{"compound": "Ti2V2Si3Pd", "space_group": "#6", "system": "+2% uniaxial strain along [001]", "method": "DFT (PBE)", "average volume per atom [Å³ per atom]": 14.9}
{"compound": "LaSc2S4Br", "space_group": "#123", "method": "DFT (r2SCAN)", "average volume per atom [Å³ per atom]": 29.5}
{"compound": "NiPd", "space_group": "#166", "method": "DFT (PBE)", "average volume per atom [Å³ per atom]": 13.3}
{"compound": "Ga3GdO6", "space_group": "#8", "method": "MACE-MPA-0 (machine-learned potential)", "average volume per atom [Å³ per atom]": 12.6}
{"compound": "Fe6HgO8", "space_group": "Fm-3m", "method": "PBE+U", "average volume per atom [Å³ per atom]": 14.8}
{"compound": "Li2InPb", "space_group": "#225", "method": "DFT (r2SCAN)", "average volume per atom [Å³ per atom]": 20.7}
{"compound": "SiO2", "space_group": "#182", "method": "non-SCC DFTB (tight binding)", "average volume per atom [Å³ per atom]": 14.7, "lab value": "SiO2 (P3221): volume = 12.55 Å³/atom (diffraction)"}
{"compound": "Cd3SeTe2", "space_group": "#44", "system": "+1.5% biaxial strain in the (010) plane", "method": "DFT (r2SCAN)", "average volume per atom [Å³ per atom]": 33.6}
{"compound": "AuCu3-type MgPd3", "method": "MACE-MPA-0 (machine-learned potential)", "average volume per atom [Å³ per atom]": 15.9}
{"compound": "Cu3In2AlO6", "space_group": "#12", "system": "+3% uniaxial strain along [001]", "method": "PET-MAD-S 1.6 (machine-learned potential)", "average volume per atom [Å³ per atom]": 12.4}
{"compound": "Cd3HgTe4", "space_group": "Pm", "system": "-3% uniaxial strain along [010]", "method": "DFT (PBE)", "average volume per atom [Å³ per atom]": 35.7}
{"compound": "Ge2Fe2O5", "space_group": "#164", "method": "vdW-DF", "average volume per atom [Å³ per atom]": 12.7}
{"compound": "Ag2AlBC2", "space_group": "P-6m2", "system": "at 2 GPa", "method": "DFT (PBEsol)", "average volume per atom [Å³ per atom]": 11.7}
{"compound": "Pd2Pt", "space_group": "#63", "system": "at 8 GPa", "method": "DFT (PBEsol)", "average volume per atom [Å³ per atom]": 14.2}
{"compound": "SnSTe", "space_group": "#156", "system": "at 6 GPa", "method": "PBE+D3(BJ)", "average volume per atom [Å³ per atom]": 23.3}
{"compound": "zinc-blende GaN", "space_group": "F-43m", "system": "at 3 GPa", "method": "DFT (r2SCAN)", "average volume per atom [Å³ per atom]": 11.3, "lab value": "GaN (P63mc) at ambient pressure: volume = 11.52 Å³/atom (diffraction)"}
{"compound": "PtAg", "space_group": "P63/mmc", "method": "DFT (PBE)", "average volume per atom [Å³ per atom]": 16.4}
{"compound": "AuSbZr2O6", "space_group": "#123", "method": "SevenNet-0 (machine-learned potential)", "average volume per atom [Å³ per atom]": 13.9}
{"compound": "InGa3N3Sb", "space_group": "#156", "system": "-0.8% biaxial strain in the (0001) plane", "method": "GFN1-xTB (tight binding)", "average volume per atom [Å³ per atom]": 15.4}
{"compound": "ordered Ta0.5Nb0.5O2", "space_group": "#14", "system": "-1.5% biaxial strain in the (010) plane", "method": "DFT (PBE)", "average volume per atom [Å³ per atom]": 11.8}
{"compound": "K4ZnAsP", "space_group": "#160", "system": "+3% uniaxial strain along [11-20]", "method": "MACE-MPA-0 (machine-learned potential)", "average volume per atom [Å³ per atom]": 36.4}
{"compound": "CrMoO6", "space_group": "P4/n", "method": "DFT (r2SCAN)", "remark": "doubtful: it relaxed to a cell whose proportions differ from the given one's by over 8%", "average volume per atom [Å³ per atom]": 13.2}
{"compound": "ordered Al0.25Ga0.75N", "space_group": "#8", "method": "PET-OMAD-S (machine-learned potential)", "average volume per atom [Å³ per atom]": 11.2}
{"compound": "InHF2", "space_group": "#123", "system": "+1.5% biaxial strain in the (001) plane", "method": "DFT (PBE)", "average volume per atom [Å³ per atom]": 17.2}
{"compound": "W2Re2Se7Te", "space_group": "#6", "method": "PBE+D3(BJ)", "average volume per atom [Å³ per atom]": 20.4}
{"compound": "Co2Ni2CuPd", "space_group": "#156", "system": "-2% uniaxial strain along [0001]", "method": "MACE-MPA-0 (machine-learned potential)", "average volume per atom [Å³ per atom]": 11.9}
{"compound": "LuNi2In4", "space_group": "#62", "method": "DFT (PBE)", "average volume per atom [Å³ per atom]": 19.8}
{"compound": "Sc2InGaN4", "space_group": "P21/m", "method": "DFT (PBEsol)", "average volume per atom [Å³ per atom]": 11.1}
{"compound": "In2GaAlO6", "space_group": "#187", "system": "at 3 GPa", "method": "DFT (PBE)", "average volume per atom [Å³ per atom]": 11.4}
{"compound": "W5Mo2N7", "space_group": "#187", "system": "+2% uniaxial strain along [0001]", "method": "DFT (PBEsol)", "average volume per atom [Å³ per atom]": 10.1}
{"compound": "Li6NiPb2", "space_group": "#189", "method": "MACE-MPA-0 (machine-learned potential)", "average volume per atom [Å³ per atom]": 18.7}
{"compound": "PbCd5S2Se4", "space_group": "#8", "system": "+1.5% uniaxial strain along [010]", "method": "DFT (r2SCAN)", "average volume per atom [Å³ per atom]": 29.3}